Computed values

Q: What does DFT (PBE) give for δ-Al3Ni2 [P-3m1] (+1.6% uniaxial strain along [0001], other dimensions held)?
A: The calculated bandgap is 0.0 eV.

Task: estimate the rSCAN result for K2TaNbO6 [P4/mmm] (biaxial ε∥ = -0.5%, (110) plane).
Answer: calculated bandgap 2.0 eV
Experimentally, unstrained KTa0.5Nb0.5O3 (alloy) has a band gap of 3.6 eV.

Q: What does GW (G0W0 from PBE) give for MgZnO2 [P-4m2]?
A: The calculated bandgap is 3.8 eV.
Experiment gives MgZnO2 (alloy, P63mc) a band gap of 4.5 eV (film).

Q: What does DFT (PBE) give for CuIn [R-3m] (with the lattice vectors of AuIn) (remark: doubtful: it relaxed to a cell whose proportions differ from the given one's by over 8%)?
A: The calculated bandgap is 0.0 eV.

Task: estimate the DFT (PBE) result for LuInGa2O6 [Cm] (on the lattice of ScInGa2O6).
Answer: calculated bandgap 1.9 eV

Q: What does DFT (PBEsol) give for Fe7PtPd6 [P4/mmm] (biaxially strained by +1.5% in the (001) plane, cell otherwise fixed)?
A: The calculated bandgap is 0.0 eV.

Task: estimate the revPBE result for rutile GeO2 (uniaxial [001] strain of -4.5%, laterally clamped).
Answer: calculated bandgap 2.2 eV
As measured, unstrained GeO2 (rutile, P42/mnm) has a band gap of 4.68 eV.

Q: What does optB86b-vdW give for ScPb2TaO6 [P4/mmm]?
A: The calculated bandgap is 2.0 eV.